marcasite CrSb2 by DFT-r2SCAN -> average volume per atom 23 Å³ per atom; vs observed: volume = 22.59 Å³/atom (diffraction)
NiAs-type NiS by r2SCAN0 -> average volume per atom 15 Å³ per atom; vs observed: volume = 13.71 Å³/atom (300 K, diffraction)
orthorhombic ZnSb (space group Pbca) by BLYP -> average volume per atom 27 Å³ per atom; vs observed: volume = 24.41 Å³/atom (diffraction)
tetragonal zircon BiVO4 by DFT-r2SCAN -> average volume per atom 14 Å³ per atom; vs observed: volume = 14.63 Å³/atom (diffraction)
matlockite-type BaClF by PBE0 -> average volume per atom 24 Å³ per atom; vs observed: volume = 23.25 Å³/atom (diffraction)
Cr7C3 (space group Pnma) by r2SCAN0 -> average volume per atom 11 Å³ per atom; vs observed: volume = 9.63 Å³/atom (diffraction)
Cs2Hg3I8 (space group Cm, #8) by r2SCAN0 -> average volume per atom 48 Å³ per atom; vs observed: volume = 45.23 Å³/atom (294 K, diffraction)
PdH (space group Fm-3m) by DFT-r2SCAN -> average volume per atom 9 Å³ per atom; vs observed: volume = 8.52 Å³/atom (diffraction)
B2 ScAu by r2SCANh -> average volume per atom 19 Å³ per atom; vs observed: volume = 19.14 Å³/atom (diffraction)
Pd2In3 (space group P-3m1) by DFT-PBEsol -> average volume per atom 20 Å³ per atom
rhombohedral Sb by B3LYP (remark: it relaxed far from the starting structure) -> average volume per atom 75 Å³ per atom; vs observed: volume = 30.20 Å³/atom (diffraction)
tarapacaite (K2CrO4) by BEEF-vdW -> average volume per atom 18 Å³ per atom; vs observed: volume = 16.84 Å³/atom (diffraction)
Tl2O3 (space group Ia-3) by LAK -> average volume per atom 16 Å³ per atom; vs observed: volume = 14.61 Å³/atom (diffraction)
YAu2 (space group I4/mmm, #139) by DFT-r2SCAN -> average volume per atom 21 Å³ per atom
LuNi2B2C (space group I4/mmm) by RPBE -> average volume per atom 11 Å³ per atom
wurtzite MgTe by PET-OMat (a learned potential that was trained on PBE), at its own relaxed structure and not DFT's -> average volume per atom 35 Å³ per atom; vs observed: volume = 33.00 Å³/atom (diffraction)
Cu3PS4 (space group Pmn21, #31) by BLYP -> average volume per atom 19 Å³ per atom; vs observed: volume = 17.52 Å³/atom (diffraction)
CdI2-type ZrSe2 by r2SCAN+D3 -> average volume per atom 26 Å³ per atom
ZrSeS (space group P3m1, #156) by r2SCAN+D3 -> average volume per atom 24 Å³ per atom
alpha-V2O5 (space group Pmmn) by revTPSS -> average volume per atom 13 Å³ per atom; vs observed: volume = 12.80 Å³/atom (292 K, diffraction)
antifluorite Rb2S by DFT-r2SCAN -> average volume per atom 39 Å³ per atom; vs observed: volume = 37.31 Å³/atom (diffraction)
Tl3TaS4 (space group I-43m) by PBE0 -> average volume per atom 30 Å³ per atom; vs observed: volume = 28.20 Å³/atom (diffraction)
IrO2 (space group P42/mnm, #136) by rev-vdW-DF2 -> average volume per atom 11 Å³ per atom; vs observed: volume = 10.68 Å³/atom (diffraction)
K2FeGe3Se8 (space group P21, #4) by DFT-PBEsol -> average volume per atom 28 Å³ per atom; vs observed: volume = 28.22 Å³/atom (153 K, diffraction)
Rb3Nb2AsSe11 (space group Cc, #9) by vdW-DF-cx -> average volume per atom 29 Å³ per atom; vs observed: volume = 29.12 Å³/atom (diffraction)
AsSeI (space group P21/c, #14) by r2SCANh -> average volume per atom 33 Å³ per atom; vs observed: volume = 30.09 Å³/atom (diffraction)
BiVO2(SeO3)2 (space group P21/c, #14) by r2SCAN+D4 -> average volume per atom 14 Å³ per atom; vs observed: volume = 13.71 Å³/atom (293 K, diffraction)
CoP (space group Pnma, #62) by revTPSS -> average volume per atom 11 Å³ per atom; vs observed: volume = 11.66 Å³/atom (diffraction)
Rb4Ge(P2S6)2 (space group C2/c, #15) by r2SCAN+rVV10 -> average volume per atom 27 Å³ per atom; vs observed: volume = 27.35 Å³/atom (293 K, diffraction)
LiMnPO4 (space group Pnma, #62) by revPBE -> average volume per atom 11 Å³ per atom; vs observed: volume = 10.81 Å³/atom (diffraction)
Fe2BP3O12 (space group P63/m, #176) by DFT-PBE -> average volume per atom 12 Å³ per atom; vs observed: volume = 11.49 Å³/atom (293 K, diffraction)
Sc5Ga3 (space group P63/mcm, #193) by DFT-HSE06 -> average volume per atom 21 Å³ per atom